Calculated properties

Within hybrid DFT (HSE06), Zr$_2$PtSi$_2$ (Immm, no. 71) is found to have a density of electronic states g(E) within roughly 0.4 eV on either side of the Fermi level of 0.420 states/eV per atom.

Within SCAN+rVV10, Bi$_2$O$_2$Se (bismuth oxyselenide) (I4/mmm, no. 139) (+3% biaxial (110) strain at constant perpendicular cell length) is found to have an E$_{strained}$ − E$_{unstrained}$ of 18.44 meV per atom and a mean in-plane stress σ$_∥$ (positive = tensile) of 5.235 GPa.

VSnS$_2$Se$_2$ (P-3m1, no. 164) was studied in DFT (r2SCAN), where its density of electronic states g(E) within roughly 0.2 eV on either side of the Fermi level equals 0.279 states/eV per atom, its degree of spin polarisation around E$_F$ equals 84.94 % and its largest local magnetic moment (spin contribution) equals 1.376 μ_B.

BaCa3Pb8 (R32) was studied in DFT (r2SCAN), where its density of electronic states g(E) within roughly 0.4 eV on either side of the Fermi level equals 0.417 states/eV per atom.

Sn$_5$ZnS$_3$Se$_3$ (R3, no. 146) was studied in DFT (r2SCAN), where its formation enthalpy equals -0.30 eV/atom.

Within DFT (PBEsol), ZnTlAlSe$_3$Te (P1, no. 1) is found to have a frequency of the lowest Γ-point optical mode (negative values denote imaginary frequencies) of 54.24 cm^-1.

Within DD-PBE0, ordered Cd$_{0.5}$Zn$_{0.5}$S$_{0.5}$Se$_{0.5}$ (Pmn2$_1$, no. 31) is found to have a theoretical band-gap energy of 2.39 eV. Measurements on Cd0.5Zn0.5S0.5Se0.5 (wurtzite, P63mc) find a band gap of 2.45 eV (film, 300 K, optical transmission).

Within N12, VTa$_2$Mo (P4/mmm, no. 123) is found to have a frequency of the lowest Γ-point optical mode (negative values denote imaginary frequencies) of 91.41 cm^-1.

Within hybrid DFT (HSE06), Ni10SnSi (C2/m) (remark: doubtful: the cell isn't fully relaxed) is found to have a formation enthalpy of -0.22 eV/atom.

Within r2SCAN+rVV10, SnTiS2Se2 (P3m1) (at 8 GPa) is found to have a mean atomic volume of 19.8 Å^3/atom.

Within MACE-MPA-0 (machine-learned potential), LaRh$_2$Si$_2$C (I4/mmm, no. 139) is found to have a formation enthalpy of -0.87 eV/atom.

Within DFT (PBEsol), rhombohedral lanthanum orthoferrite (-1.2% biaxial strain parallel to (0001)) is found to have a density of electronic states g(E) within roughly 0.2 eV on either side of the Fermi level of 0.550 states/eV per atom, a degree of spin polarisation around E$_F$ of -60.30 % and a largest local magnetic moment (spin contribution) of 2.388 μ_B. When unstrained LaFeO3 (Pnma) is measured, the ordered moment is 4.6 μB (for Fe).

Within PET-OMAD-S (machine-learned potential), InGa$_2$Al$_3$As$_4$Sb$_2$ (Cm, no. 8) (-3% uniaxial deformation along [100]) is found to have an E$_{strained}$ − E$_{unstrained}$ of 5.828 meV per atom and a longitudinal stress in uniaxial tension (+) or compression (−) of -2.401 GPa.

Within hybrid DFT (HSE06), Hf$_3$S (R-3c, no. 167) (with the lattice vectors of Ti$_3$S) is found to have a density of electronic states g(E) within roughly 0.2 eV on either side of the Fermi level of 0.310 states/eV per atom.

Within PET-OMat-S (machine-learned potential), Mg3ZnS2Te2 (R3m) is found to have a mean atomic volume of 27.4 Å^3/atom.

PbZn$_4$Te$_3$Se$_2$ (C2/m, no. 12) was studied in DFT (PBEsol), where its density of electronic states g(E) within roughly 0.2 eV on either side of the Fermi level equals 0.186 states/eV per atom.